First-principles data

compound; space group; system; theory; calculated electronic band gap [eV]; observed
TiCo2Rh; P4/mmm; -; DFT-HSE06; 0.00; -
Al2Ga2N2PAs; Amm2; 1/1 superlattice; DFT-HSE06; 0.00; -
ordered BaZn0.5Hg0.5O2; P2/m; 1/1 superlattice; rSCAN; 2.81; -
MgAlGaSe4; P222; 3/3 superlattice; DFT-HSE06; 2.59; -
ScInO3; R3c; -; PBEsol0; 5.02; -
KInS2; C2; -; DFT-PBEsol; 2.30; -
Pd2CuNiIn4Bi2; P3m1; 1/1 superlattice; DFT-HSE06; 0.00; -
ordered Mg0.75Zn0.25Se; P-43m; -; DFT-HSE06; 3.20; -
LaIrPdSb2; P4/nmm; -; DFT-HSE06; 0.00; -
ZrVTe4; P-3m1; 2/2 superlattice; rev-vdW-DF2; 0.00; -
Fe2Ni5Pd5; Pmmm; 1/1 superlattice; r2SCAN-L; 0.00; -
ordered Ca3Si0.5Ge0.5O; P4/mmm; 1/1 superlattice; DFT-PBEsol; 0.00; Ca3Si0.5Ge0.5O (alloy, Pnma): band gap = 0.84 eV (diffuse reflectance)
LaYTa2O8; P2/c; 2/2 superlattice; DFT-HSE06; 5.58; -
MnCrB2; I-4m2; 1/1 superlattice; DFT-r2SCAN; 0.00; -
orthorhombic GeS; Pnma; -; rev-vdW-DF2; 1.07; band gap = 1.7 eV (orthorhombic distorted rocksalt)
Ca2LaScCu2Se6; Pm; 1/1 superlattice; DFT-HSE06; 1.36; -
YNiPtB2C; Cmme; 1/1 superlattice; r2SCAN+rVV10; 0.00; -
CaMgLa2Ga8; P-4m2; 1/1 superlattice; HSE12; 0.00; -
Co2AsTe2; -; 2D sheet, parallel-stacked bilayer, Te on top of Co; HSE06+D3(BJ); 0.00; -
delta-AuSn; P63/mmc; -; DFT-HSE06; 0.00; band gap = 0 eV (B8_1, a metal, no gap)
LiScS2; P3m1; -; revM11; 7.52; -
YTaO4; Cmc21; -; DFT-r2SCAN; 4.06; YTaO4 (phase not stated): optical gap = 5.0 eV (luminescence excitation spectrum)
Rb2AgP; Cmcm; -; MS-B86bl; 1.41; -
ordered Ba0.5Sr0.5SnN2; P2221; 2/2 superlattice; r2SCANh; 2.44; -
Ta2V2GeSi; P4mm; -; mBEEF; 0.00; -
Ba2Ag4Zn2SiGe; Pmn21; 2 + 2 superlattice; DFT-r2SCAN; 0.00; -
LiLuPdSi; F-43m; -; TPSS; 0.47; -
Ca2Pb4Te3Se3; Pmmm; 1 + 1 superlattice; DFT-HSE06; 1.33; -
FeNiAu2; P4mm; -; PBEsol+DMFT; 0.00; -
ordered PbSe0.5S0.5; R-3m; 1/1 superlattice; GW (G₀W₀@PBEsol); 0.79; PbSe0.5S0.5 (alloy, Fm-3m): band gap = 0.33 eV (300 K)
CoIrNiPtCu6; Pm; 1 + 1 superlattice; DFT-r2SCAN; 0.00; -
HgCN2; R-3m; -; DFT-HSE06; 1.78; -